DFT results

Calculations on LiBi2OsO6 in R3 with DFT-HSE06 yield a calculated Eg (direct) of 2.27 eV, a crystallographic density Dx of 9.13 g/cm³ and a decomposition energy ΔEd (compound minus competing phases) of 30 meV/atom.

With DFT-HSE06, we obtain for KZnGaP2 in I-4m2 a calculated Eg (direct) of 0.84 eV and a bandgap calculated with spin–orbit coupling (SOC) of 0.82 eV.

With DFT-r2SCAN, we obtain for AlF3 in Pnma a calculated Eg (direct) of 7.74 eV. In the lab, AlF3 (R-3c) shows a band gap of 11.0 eV (approximate value).

Calculations on NaBa3Sc2InAs2O5 in I-4m2 with DFT-HSE06 yield a calculated Eg (direct) of 1.69 eV.

Calculations on MnTe2O5 in P42/nbc with r2SCAN+U yield a calculated Eg (direct) of 2.33 eV.

With DFT-HSE06, we obtain for InAl2As3 in Imm2 a calculated Eg (direct) of 1.89 eV, a crystallographic density Dx of 4.43 g/cm³ and a decomposition energy ΔEd (compound minus competing phases) of 6 meV/atom.

Calculations on Ti2GeO3 in C2 with r2SCAN+U yield a calculated Eg (direct) of 0.55 eV.

With DFT-r2SCAN, we obtain for Tl2Ba2GeSe5 in I4/m a calculated Eg (direct) of 0.87 eV.

Calculations on Cu3Zn2O5 in C2/m with r2SCAN+rVV10 yield a calculated Eg (direct) of 1.17 eV.

With HSE06+D3, we obtain for (C2H5ON)(As4O6) in C2 a calculated Eg (direct) of 5.27 eV, a crystallographic density Dx of 3.01 g/cm³ and a decomposition energy ΔEd (compound minus competing phases) of 106 meV/atom.

With HSEsol, we obtain for Na2MgMn2P2F2 in I4/mmm a calculated Eg (direct) of 1.87 eV, a crystallographic density Dx of 3.44 g/cm³ and a decomposition energy ΔEd (compound minus competing phases) of 22 meV/atom.

Calculations on TcBO4 in I4_1/amd with DFT-HSE06 yield a calculated Eg (direct) of 1.35 eV.

With r2SCANh, we obtain for CaVO2 in R-3m a calculated Eg (direct) of 3.04 eV and a crystallographic density Dx of 4.44 g/cm³.

Calculations on (H3O)Fe2O(AsF5)(AsF6)3F2 in C2/m with HSE06+D3 yield a calculated Eg (direct) of 4.56 eV, a crystallographic density Dx of 2.97 g/cm³ and a decomposition energy ΔEd (compound minus competing phases) of 30 meV/atom.

Calculations on Ag3ScZrTe5 in C222_1 with r2SCAN+rVV10 yield a calculated Eg (direct) of 0.44 eV.

With DFT-HSE06, we obtain for chalcopyrite MgSiN2 in I-42d a calculated Eg (direct) of 4.97 eV, a crystallographic density Dx of 3.17 g/cm³ and a decomposition energy ΔEd (compound minus competing phases) of 34 meV/atom. In experiments on MgSiN2 (Pna21), the smallest direct gap is 6.35 eV (film, optical transmittance) and the density is 3.12 g/cm³ (X-ray density, X-ray powder diffraction).